Computed values

Within r²SCAN, Pd3Ag2Au3 [I-4m2] is found to have a formation energy of -0.12 eV per atom.
GaB4O6N [F-43m] (spin polarisation off) was studied in r²SCAN+U, where its formation energy equals -2.35 eV per atom.
Ba2ZrF8 [Pnma] was studied in r²SCAN+rVV10, where its formation energy equals -4.27 eV per atom.
Within r²SCAN+U, columbite-type magnesium metavanadate [Pbcn] is found to have a formation energy of -2.53 eV per atom. In the lab, MgV2O6 (C2/m) shows a formation enthalpy of -2200 kJ/mol (298 K, Kubaschewski's thermochemical tables).
A15 Zr3Hg was studied in r²SCAN, where its formation energy equals -0.22 eV per atom.
Within r²SCAN, MoZn3Ga3 [R-3m] is found to have a formation energy of -0.08 eV per atom.
MgAgAu14 [P4/mmm] was studied in r²SCAN+rVV10, where its formation energy equals -0.11 eV per atom.
Cd2TeS [P-4m2] was studied in r²SCAN, where its formation energy equals -0.65 eV per atom.
Within r²SCAN+rVV10, Li4BaSe3 [R-3m] is found to have a formation energy of -1.64 eV per atom.
Within r²SCAN, Co4PtGa5 [P4/mmm] is found to have a formation energy of -0.24 eV per atom.
MgBeSiO4 [R3] was studied in r²SCAN, where its formation energy equals -3.02 eV per atom.
Within r²SCAN+U, LiCoSiO4 [P4122] is found to have a formation energy of -2.30 eV per atom.
Within r²SCAN, Li2TiS3 [C2/c] is found to have a formation energy of -1.55 eV per atom.
AcP (actinium phosphide) [Fm-3m] was studied in r²SCAN+rVV10, where its formation energy equals -1.75 eV per atom.
WMoSe2S2 [Pmma] was studied in HSE06+D3, where its formation energy equals -0.82 eV per atom.
ScNb3O6 [P-62m] was studied in r²SCANh, where its formation energy equals -2.95 eV per atom.